Calculated properties

(100)-oriented Ni₂Pt surface (space group C2/m), 15.4 Å film / LDA (remark: doubtful: it includes the strain energy of another functional's geometry) / surface formation energy 3.18 J m-2
Al₂Au₈Mg (space group C2/m) / HSE06 / near-Fermi-level density of states (DOS, window half-width ≈ 0.4 eV) 0.200 states/eV per atom
B₃N₂As (space group R32) / r²SCAN+D3(BJ) / ΔH_f -0.57 eV per atom
PdPtRhNb (space group I4̄m2), neutral v_Rh defect, 32-atom cell, from the pure elements / AM05 (remark: doubtful: it includes the strain energy of another functional's geometry) / ΔE_f 2.49 eV
ScTa4Fe5 (space group P4/mmm), (101) surface, 8.9 Å film / rev-vdW-DF2 / theoretical E_g 0.00 eV
Cr5MnRh6 (space group Cmmm) / r2SCAN (remark: not the ground state) / near-Fermi-level density of states (DOS, window half-width ≈ 0.4 eV) 1.080 states/eV per atom / degree of spin polarisation around E_F 24.73 % / largest on-site spin moment 3.452 μ_B
rhombohedral indium monoselenide, 2D sheet, 1 layer / HSE06+D3 / theoretical E_g 2.36 eV; vs experiment: InSe (R3m): band gap 1.48 eV (nanostructure, 5 layers, 300 K, Photoluminescence)
CrRb₃H₆ (space group Fm3̄m) / r²SCAN+rVV10 / largest on-site spin moment 2.328 μ_B
Zn₃Cd₂S₃Se₂ (space group Imm2) / PET-OMAD-S+D3(BJ) (machine-learned potential) / lowest optical phonon frequency at Γ (imaginary shown as negative) 40.05 cm⁻¹
Zn₄Ag₄Au₅ (space group I4/m) / HSE06 / theoretical E_g 0.00 eV
Y₆AsSe₅ (space group C2/m) / PBEsol / near-Fermi-level density of states (DOS, window half-width ≈ 0.4 eV) 0.426 states/eV per atom / G_H 40.02 GPa / E_VRH 103.8 GPa / ν_H 0.297 / aggregate compressional wave velocity V_P 4.808 km s⁻¹ / polycrystalline shear wave velocity 2.585 km s⁻¹
Zr₂HfS₆ (space group P3̄m1), neutral Zr_Hf defect, 36-atom cell / optB88-vdW / theoretical energy gap between occupied and unoccupied states 0.000 eV
(112̄0)-oriented Th₂N₂S surface (space group P3̄m1), 15.9 Å film / HSE06 / theoretical direct gap E_g,dir 2.339 eV
Ba2TmNbO6 (space group Fm-3m) / PBEsol / near-Fermi-level density of states (DOS, window half-width ≈ 0.4 eV) 0.721 states/eV per atom / degree of spin polarisation around E_F -99.99 % / largest on-site spin moment 1.820 μ_B
(100)-oriented MoTa₂ surface (space group C2/m), 8.0 Å film / HSEsol / workfunction 4.01 eV
Cu₃Co₁₁ (space group P6̄m2), Au_Cu defect (site 1 of 2), 16.7% Au / r²SCAN+rVV10 / near-Fermi-level density of states (DOS, window half-width ≈ 0.4 eV) 0.752 states/eV per atom / degree of spin polarisation around E_F -64.21 % / total spin moment m_s of the cell 39.13 μ_B / largest on-site spin moment 1.938 μ_B
SnNi₃ (space group P6₃/mmc), Y_Sn defect, 1 in 6 / vdW-DF3-opt2 / ΔE_sub -0.10 eV
TiAsS₄ (space group P2/m), 2D sheet, 2 layers / LDA / workfunction 6.34 eV
Ga₃In₃SSe₅ (space group Cm) / r²SCAN+D3(BJ) / atomic volume 26.7 Å^3/atom
gallium sesquisulfide (space group Cmc2₁) / rVV10 / orientationally averaged effective hole mass (harmonic average) 0.763 m0
(100)-oriented Sn₅Mo surface (space group I4/mcm), 3.6 Å film / HSE06 (remark: doubtful: it includes the strain energy of another functional's geometry) / surface formation energy 0.91 J m-2
AlHf₃N (space group Cmcm), Ca_Hf defect (14-fold site), 8.33% Ca / LAK / near-Fermi-level density of states (DOS, window half-width ≈ 0.4 eV) 0.438 states/eV per atom
Fe₂Nd₂O₃Se₂ (space group I4/mmm) / r2SCAN (remark: doubtful: the cell isn't fully relaxed) / theoretical E_g 0.00 eV
Mg2Zn3S4Se (space group I-4m2), Cl substituting for S (next to 4 Zn), 1 in 12 / r2SCAN / unit-cell parameter a 3.952 Å / lattice parameter c 28.01 Å / mean distance between the dopant and its 4 nearest neighbours 2.610 Å / volume change per atom 2.242 %
vanadyl dibromide (space group Immm), 2D sheet, 3 layers / HSE06+D3(BJ) / magnetic moment per atom 0.25 μ_B/atom
MoW₃S₅Te₃ (space group Pm) / HSE12s / theoretical energy gap between occupied and unoccupied states 0.117 eV
Sr2In3Bi2 (space group C2/m), (110) surface, 9.5 Å film / rVV10 / workfunction 3.46 eV
Ti2Au2C (space group R-3m) / PBEsol / ΔH_f -0.61 eV per atom
A15 trimolybdenum silicide, W_Si defect, 1 in 8 / PBEsol / ΔE_sub 2.52 eV
GaZnCu₆ (space group P6̄m2), Pd_Cu defect (site 1 of 2), 1 in 18 / r2SCAN / unit-cell parameter a 5.160 Å / lattice parameter c 4.218 Å / mean distance between the dopant and its 12 nearest neighbours 2.614 Å / volume change per atom 1.356 %
In₇Pd₃ (space group Im3̄m), As_Pd defect, 1 in 12 / PBEsol (remark: doubtful) / near-Fermi-level density of states (DOS, window half-width ≈ 0.4 eV) 0.262 states/eV per atom
TiSc₂N₃ (space group I4/mmm), B_N defect (next to 5 Sc and 1 Ti), 1 in 15 / PBEsol / ΔE_sub 4.68 eV